Calculated properties

formula & symmetry & case & method & remark & result & experimental value \\
\hline
C$_{5}$H$_{5}$NO & P4$_{1}$2$_{1}$2 & at 4 GPa & DSH & - & calculated minimum direct band gap 5.790 eV & - \\
SrScAlSe$_{4}$ & P4/nbm & - & r2SCAN meta-GGA & - & V/N 28.8 Å3/atom & - \\
BaCaTi2O6 & Amm2 & +3% biaxial strain in the (010) plane, other dimensions held & r2SCAN meta-GGA & - & average distance from each atom to its closest neighbor 2.033 Å; shortest Ca–neighbor distance in the first coordination shell 2.389 Å; largest Ca–ligand distance in the first coordination shell 3.051 Å & - \\
In$_{2}$B$_{2}$Al$_{3}$As$_{7}$ & R3m & - & TM & - & formation enthalpy 0.01 eV atom⁻¹ & - \\
Ag$_{5}$Ga$_{3}$ & C2/m & - & r2SCAN meta-GGA & - & average of the 12 shortest interatomic distances from the Ga site 2.864 Å & - \\
cubic perovskite BaBiO$_{3}$ & - & - & LAK & - & R at 589 nm 2.957 %; optical constant n at 589 nm 1.379; absorption index k at 589 nm 0.157; optical constant n at 193 nm 2.330; absorption index k at 193 nm 0.821 & - \\
TaRh$_{2}$ & Cmmm & (100)-plane biaxial strain: +1.5% & r2SCAN meta-GGA & - & V/N 15.1 Å3/atom & - \\
ThSi2-type YSi$_{2}$ & - & - & PET-MAD-S 1.6 (machine-learned potential) & - & V/N 19.2 Å3/atom & YSi2 (P6/mmm): volume = 17.53 Å³/atom (diffraction) \\
PdCuSn$_{4}$ & P4/mmm & - & GGA-PBEsol & - & bulk elastic modulus 84 GPa & - \\
Zr2TiSn2Se10 & P3m1 & - & PET-MAD-S 1.6+D3(BJ) (machine-learned potential) & without LO-TO splitting & highest-frequency Γ mode without LO–TO splitting 283 cm-1 & - \\
Mo$_{5}$W$_{4}$Al & P4/mmm & in the Ta$_{5}$W$_{4}$Al lattice & GGA-PBEsol & - & elastic constant C$_{33}$ 295.3 GPa; elastic constant C$_{44}$ 71.05 GPa; Hill-averaged Poisson ratio 0.303; longitudinal wave speed c$_{L}$ in a polycrystal 4.977 km/s; S-wave velocity of the polycrystalline material 2.644 km/s; Debye temperature Θ$_{D}$ from the average sound velocity 345.4 K & - \\
W2ReS3Se3 & Cm & - & r2SCAN+D3(BJ) & - & V/N 19.2 Å3/atom & - \\
Pd$_{2}$In$_{3}$ & P$\bar{3}$m1 & - & BEEF-vdW & - & density of electronic states g(E) within roughly 0.2 eV on either side of the Fermi level 0.332 states/eV per atom & - \\
Ne & Fm$\bar{3}$m & at 4 GPa & rVV10 & - & G$_{H}$ 8.52 GPa; modulus of elasticity (Hill average) 22.99 GPa; elastic constant C$_{11}$ 30.99 GPa; elastic constant C$_{12}$ 22.56 GPa; elastic constant C$_{44}$ 13.60 GPa & - \\
epsilon-MoO$_{3}$ & - & - & HSE06+BSE & - & binding energy E$_{b}$ of the lowest-energy direct exciton 1.117 eV; optical gap (lowest bright exciton) 2.947 eV; optical absorption threshold at 10 per micron 3.354 eV; R at 589 nm 18.18 %; optical constant n at 589 nm 2.487 & MoO3 (Pnma): refractive index = 2.3 \\
AsAlNSb & P3m1 & - & r2SCAN meta-GGA & - & V/N 20.8 Å3/atom & - \\